Calculated properties

[hybrid DFT (HSE06)] CuAlCl4 (P2/m), +2.4% strain along [100], no Poisson relaxation: calculated band gap = 3.6 eV; vs lab value: unstrained CuAlCl4 (P-42c): optical gap 4.3 eV (powder, diffuse reflectance edge)
[LDA (VWN)] PdNi3 (P4/mmm): density of states within about 0.2 eV of the Fermi level = 1.830 states/eV per atom, spin polarisation near the Fermi level = -76.69 %, largest spin moment on one atom = 0.709 μB
[SevenNet-0 (machine-learned potential)] TlGaSTe (Fmmm): lowest optical phonon at the zone centre (negative if imaginary) = -99.36 cm⁻¹
[PET-MAD-S 1.6+D3(BJ) (machine-learned potential)] InTe (P-6m2): volume = 35 Å³/atom; vs lab value: InTe (Fm-3m): volume 29.22 Å³/atom (diffraction)
[MACE-MPA-0 (machine-learned potential)] Zn2LaSbO6 (R-3): formation energy = -2.1 eV/atom
[vdW-DF2] RuNiBi2 (P-3m1): volume = 23 Å³/atom
[LAK] ordered WVSe1.5Te2.5 (P3m1), nonmagnetic calculation (remark: doubtful): density of states within about 0.4 eV of the Fermi level = 0.467 states/eV per atom
[DFT (r2SCAN)] TiNbRu4IrAl3 (Amm2), (100) biaxial strain, ε = -0.75% (remark: doubtful): density of states within about 0.2 eV of the Fermi level = 0.345 states/eV per atom
[DFT (PBEsol)] MgZn2Se3 (P3m1): density = 4.591 g/cm³, mean distance to the nearest neighbour = 2.460 Å, lattice constant a = 4.050 Å, lattice constant c = 9.980 Å, mean distance from the Se site to its 4 nearest neighbours = 2.486 Å
[PBE+U] BaCrAlO4 (C2): lattice constant a = 9.148 Å, lattice constant b = 5.333 Å, lattice constant c = 9.047 Å, β of the conventional cell = 90.60 °
[DFT (LDA)] ZnGaAlS4 (I-4): lattice constant a = 5.186 Å, lattice constant c = 10.28 Å, density = 3.487 g/cm³, mean distance to the nearest neighbour = 2.263 Å
[PBE+U] BaTiO2S (P4/mmm): hole mass (harmonic mean over directions) = 0.616 m_e, shear modulus (Hill average) = 67.79 GPa, Young's modulus (Hill average) = 169.0 GPa, elastic constant C11 = 212.0 GPa, elastic constant C12 = 135.8 GPa